DFT results

CrSSe (P3m1), +0.5% biaxial strain in the (0001) plane by rev-vdW-DF2 → calculated band gap 0.00 eV
Hf2TiCN2 (Imm2), +2.25% biaxial strain in the (001) plane by LDA → calculated band gap 0.00 eV
Lu$_4$O$_{12}$Ti$_3$ (No. 148) by LDA → calculated band gap 2.64 eV
AlBSb2 (C2/m) by rev-vdW-DF2 → calculated band gap 0.00 eV
Ba2CuB2O6 (R-3m), at 12 GPa by PBE → calculated band gap 0.00 eV
GaAs (R-3m), on the lattice of GaP by PBE → calculated band gap 0.35 eV; vs measured: unstrained GaAs (zincblende, F-43m): band gap = 1.4 eV
AlGa$_2$N$_3$ (No. 8) by PBEsol → calculated band gap 2.36 eV; vs measured: AlGa2N3 (alloy, P63mc): band gap = 4.09 eV (film, photoluminescence peak)
Ga5InN6 (P3m1) by r2SCAN0 → calculated band gap 2.80 eV
NaCl-type columbium carbide, fixed NbN cell by r2SCAN → calculated band gap 0.00 eV; vs measured: unstrained NbC (Fm-3m): band gap = 0 eV (a metal, no gap)
2H-copper aluminum dioxide, uniaxially strained by -4.5% along [0001] by GW (G₀W₀@PBE) → calculated band gap 3.35 eV
germanium(II) iodide (No. 136), fixed SnI$_2$ cell by HSE06 → calculated band gap 2.09 eV; vs measured: unstrained GeI2 (P-3m1): band gap = 2.59 eV (optical measurement)
NiAl4 (C2/m), at 15 GPa by PBE → calculated band gap 0.00 eV
HfO$_4$W (No. 187), fixed WMoO$_4$ cell by PBE → calculated band gap 0.00 eV
CGe$_3$ (No. 156), -0.8% biaxial strain parallel to (0001) by PBE → calculated band gap 0.00 eV
ordered Hf$_{0.75}$Ti$_{0.25}$S$_2$, two-dimensional (2D) nanosheet, isotropic in-plane strain of +2% by PBE → calculated band gap 0.75 eV
CHf$_2$NZr (No. 160) by WC → calculated band gap 0.00 eV
double perovskite CaO$_6$Sr$_2$W (No. 14) by PBE0@PBE → calculated band gap 5.69 eV; vs measured: band gap = 3.51 eV (double perovskite, powder, optical gap quoted from earlier work)
tetragonal HfMoSe5 (I4mm) by revPBE → calculated band gap 0.00 eV
C$_6$PbSi$_5$ (No. 156) by PBE → calculated band gap 0.17 eV
MoTi (No. 65), 12 GPa by PBE → calculated band gap 0.00 eV
TiCrN2 (P-3m1), -1% biaxial strain in the (0001) plane by PBEsol → calculated band gap 0.00 eV
Sr3AsBi (Pm-3m) by HSE06 → calculated band gap 0.19 eV
wurtzite GaP (P63mc), -0.5% biaxial strain in the (0001) plane by HSE06@PBE → calculated band gap 2.12 eV; vs measured: GaP (P63mc): band gap = 2.19 eV (nanostructure, film, 10 K, photoluminescence excitation)
CaCd$_2$P$_2$ (No. 164), 1.5 GPa by GW (G₀W₀@PBE) → calculated band gap 1.52 eV; vs measured: CaCd2P2 (P-3m1) at ambient pressure: band gap = 1.58 eV (powder, photoluminescence)
ordered In$_{0.75}$Al$_{0.25}$N (No. 12), uniaxially strained by +1% along [010] by HSE06@PBE → calculated band gap 1.29 eV
1T-stannic selenide by GW (G₀W₀@LDA) → calculated band gap 0.68 eV; vs measured: band gap = 0.97 eV (trigonal)
Hf$_2$O$_6$PbSr (No. 123) by HSE06@PBE → calculated band gap 4.66 eV
NaSi$_2$ (No. 213) by HSEsol → calculated band gap 0.00 eV
HgMg$_3$STe$_3$ (No. 25), uniaxially strained by -1% along [100] by PBE → calculated band gap 1.14 eV
CHfN$_5$Ti$_5$ (No. 8) by BLYP → calculated band gap 0.00 eV
antifluorite dilithium selenide (No. 225), +1% biaxial strain parallel to (110) by r2SCAN → calculated band gap 3.44 eV
SnGe3Se4 (Pm), +2% uniaxial strain along [100], other dimensions held by GW (G₀W₀@PBEsol) → calculated band gap 0.97 eV